Calculated properties

With GFN1-xTB (tight binding), we obtain for wurtzite GaN (P63mc) (-1% biaxial strain in the (0001) plane) a strain energy of 1.773 meV atom⁻¹ and an average in-plane stress (σxx + σyy)/2 (tensile > 0) of -2.223 GPa. Calculations on MgCdTe2 (I-42d) with r2SCANh yield a calculated electronic band gap of 2.69 eV. Calculations on monoclinic Mo4Se5S3 (Cm) (+1% [010] uniaxial strain, lateral dimensions fixed) with r2SCAN+D3(BJ) yield a reciprocal of the direction-averaged inverse hole effective mass of 0.829 m0, a strain energy of 1.070 meV atom⁻¹ and a uniaxial stress (tension positive) of 1.946 GPa. With PET-OMAD-S+D3(BJ) (machine-learned potential), we obtain for trigonal Cd2AsCl (P3m1) (+2.4% biaxial strain in (0001), no Poisson relaxation) (remark: without LO-TO splitting) a highest Γ-point phonon frequency of 203 1/cm. With MACE-MPA-0 (machine-learned potential), we obtain for rhombohedral cadmium zinc sulfide CdZn4S5 (R3m) a volume per atom of 21.3 A^3/atom. Calculations on CsCu3S2 (C2/m) with r2SCAN yield a calculated Eg^dir of 1.001 eV. With LDA, we obtain for trigonal hafnium zirconium selenide Hf2ZrSe6 (P-3m1) (remark: doubtful: the gap is so narrow that the bands may be crossed or inverted) a calculated electronic band gap of 0.05 eV. Calculations on wurtzite ZnSe (P63mc) (-1% biaxial strain in the (0001) plane) with PBE (remark: without LO-TO splitting) yield a highest Γ-point phonon frequency of 203 1/cm. Measurements on unstrained ZnSe (zinc blende, F-43m) find a highest zone-centre phonon of 205 cm⁻¹ (powder, 300 K, Raman scattering). Calculations on orthorhombic TaCoNi2Al2 intermetallic (Amm2) with EAM (force field) (remark: without LO-TO splitting) yield a highest Γ-point phonon frequency of 300 1/cm. With r2SCAN, we obtain for ScCuCr2S4 (P4/mmm) (at 5 GPa) a magnetic moment of 0.00 Bohr magnetons per atom. With PBE, we obtain for rhombohedral YLuSbBi (R3m) a volume per atom of 29.9 A^3/atom. With revPBE, we obtain for a two-dimensional crystal of Ti2S3Se an IP of 6.06 eV. Calculations on tetragonal CdZn3S2Te2 (P-4m2) (+1.6% biaxial strain in (001), no Poisson relaxation) with HSE06@PBE yield a calculated Eg^dir of 1.508 eV. Calculations on a two-dimensional crystal of thallium iodide TlI (+4.5% equibiaxial in-plane strain) with MACE-MPA-0 (machine-learned potential) yield a strain energy of 17.67 meV atom⁻¹ and a mean normal membrane stress (tension positive) of 0.868 N/m. With PBEsol, we obtain for tetragonal barium lanthanum cobalt oxide BaLaCo2O6 (P4/mmm) (under biaxial strain of -2% in the (001) plane) a lattice constant a of 3.773 Å, a c lattice constant of 7.769 Å, a D_calc of 7.358 g/cm³, an average nearest-neighbor distance ⟨dNN⟩ of 2.052 Å, a shortest Ba nearest-neighbour distance of 2.668 Å and a largest Ba–ligand distance in the first coordination shell of 2.810 Å. Experiment gives unstrained BaLaCo2O6 (P4/mmm) a = 3.9, c = 7.716 Å (X-ray powder diffraction). With GFN1-xTB (tight binding), we obtain for 3C-SiC (F-43m) (+2% biaxial strain in the (111) plane) a strain energy of 13.36 meV atom⁻¹ and an average in-plane stress (σxx + σyy)/2 (tensile > 0) of 9.195 GPa.